DFT results

formula & space group & case & lab value & method & remark & result \\
\hline
ordered Hf0.5Zr0.5S2 & - & 2D sheet, with the lattice vectors of HfTiS4 & - & optB86b-vdW & - & electron affinity 5.5 eV \\
germanium monosulfide & - & 2D sheet & - & vdW-DF2 & - & mean in-plane Young's modulus of the sheet 45.37 N/m \\
SrHgBr3 & R3c & - & - & PET-MAD-S 1.6 (machine-learned potential) & - & elastic constant C44 10.42 GPa \\
Hf3Si3N8 & P-6 & - & - & PBEsol & - & calculated band gap 2.2 eV \\
KBS2 & Cm & at 5 GPa & - & PBEsol & - & calculated band gap 0.0 eV \\
fcc molybdenum & - & - & Mo (bcc, Im-3m): density 10.24 g/cm³ (293 K) & PBEsol & - & density 10.24 g/cm³; mean distance to the nearest neighbour 2.802 Å; lattice constant a 3.963 Å; mean distance from the Mo site to its 12 nearest neighbours 2.802 Å \\
LaScAl2O6 & No. 44 & under biaxial strain of +4.5% in the (010) plane & - & PBEsol & - & energy relative to the unstrained cell 43.97 meV/atom; mean in-plane stress, positive in tension 14.53 GPa \\
ordered GaTe0.5Se0.5 & No. 156 & at 4 GPa & - & PBE+D3(BJ) & - & volume 25 Å³/atom \\
ordered Ba0.5Ca0.5Si2 & No. 10 & - & - & PBE & - & calculated band gap 0.0 eV \\
SnHfGe2 & No. 115 & - & - & PBEsol & doubtful & density of states within about 0.2 eV of the Fermi level 0.217 states/eV per atom \\
β-magnesium arsenide & - & - & Mg3As2 (cubic, Ia-3): band gap 2.6 eV & mBJ & - & calculated band gap 1.6 eV \\
hexagonal Ni2In & No. 194 & - & volume 12.97 Å³/atom (diffraction) & PBEsol & - & volume 13 Å³/atom \\
HfMoS2Te2 & No. 156 & (0001) biaxial strain, ε∥ = +1.6%, ε⊥ = 0 & - & rev-vdW-DF2 & - & density of states within about 0.2 eV of the Fermi level 0.375 states/eV per atom; energy relative to the unstrained cell 4.612 meV/atom; mean in-plane stress, positive in tension 2.075 GPa \\
Y3GeN3O2 & No. 42 & under biaxial strain of +1.5% in the (001) plane & - & r2SCAN & - & hole mass (harmonic mean over directions) 1.010 m_e; energy relative to the unstrained cell 5.420 meV/atom; mean in-plane stress, positive in tension 4.742 GPa \\
zinc-blende aluminum phosphide & No. 216 & under biaxial strain of +2% in the (111) plane & - & GFN1-xTB (tight binding) & - & volume 22 Å³/atom \\
1T-platinum disulfide & - & - & - & optB88-vdW & - & bulk modulus 54 GPa \\
CSi3 & No. 115 & - & - & LDA & - & density of states within about 0.2 eV of the Fermi level 0.145 states/eV per atom \\
rock-salt LaAs & Fm-3m & +3% biaxial strain in the (001) plane & - & PBE & without LO-TO splitting & highest zone-center phonon frequency 138 cm-1 \\
hexagonal tungsten disilicide & - & under biaxial strain of -1% in the (11-20) plane & - & PET-MAD-S 1.6 (machine-learned potential) & - & energy relative to the unstrained cell 4.438 meV/atom; mean in-plane stress, positive in tension -5.295 GPa \\
AgBiCl4 & - & sheet, on the lattice of NaBiCl4 & - & PET-OMat-S (machine-learned potential) & without LO-TO splitting & highest zone-center phonon frequency 234 cm-1 \\
InAsO4 & P3121 & +2.4% biaxial strain in the (0001) plane, other dimensions held & - & LDA & - & calculated smallest direct gap 2.351 eV \\
HfSiC2 & Cm & on the lattice of TiSiC2 & - & PBE & doubtful & density of states within about 0.4 eV of the Fermi level 0.057 states/eV per atom \\
Au2In6Bi & No. 164 & - & - & SevenNet-0 (machine-learned potential) & - & volume 28 Å³/atom \\
ordered KSn0.5Ge0.5Cl3 & No. 6 & under biaxial strain of -0.75% in the (100) plane & - & r2SCAN & doubtful & hole mass (harmonic mean over directions) 1.097 m_e \\